Calculated properties

Compound; Symmetry; Case; Theory; Volume [Å³ per atom]; measured
Zr4RuCu; Cmmm; biaxially strained by +0.5% in the (100) plane; PET-OMAD-S (machine-learned potential); 18.7; -
YIn2GaN4; P-42m; -; PET-OMat-S (machine-learned potential); 15.5; -
ordered Mg0.5Zn0.5O; P3m1; +1.5% strain applied along the [0001] axis; PBEsol; 11.9; -
Hf3Al2B4; R32; -1.6% strain applied along the [1-100] axis; HISS; 12.2; -
MgSiO3 post-perovskite; -; +1% strain applied along the [010] axis; PET-OMat-S+D3(BJ) (machine-learned potential); 8.3; unstrained MgSiO3 (Pbca): volume 10.39 Å³/atom (diffraction)
Ti2SSeTe2; Pm; -; BEEF-vdW; 25.8; -
ZnInGe3; Cm; -; r2SCAN; 20.8; -
Mn2N; P63/mmc; +3.6% biaxial strain in the (0001) plane; HSE06; 9.0; -
BaIrRhO6; P312; -; MACE-MPA-0 (machine-learned potential); 15.8; -
AlGaNP; P1; +1.5% uniaxial strain along [100]; HSE06; 15.4; -
ordered ZrTe0.75Se0.25; I4mm; -; r2SCAN+D3(BJ); 24.1; -
Tl2SnMg2Te4; C2/m; -; MS1; 33.7; -
Cu5Ge; R32; -; HSE06; 12.4; -
Al4GaNPAs3; Cm; -; r2SCAN; 19.5; -
Nb4Rh4Sn3Sb; P-43m; -0.5% biaxial strain in the (111) plane; PET-OMat-S (machine-learned potential); 19.8; -
SrZnSi; P63/mmc; -; r2SCAN; 23.8; -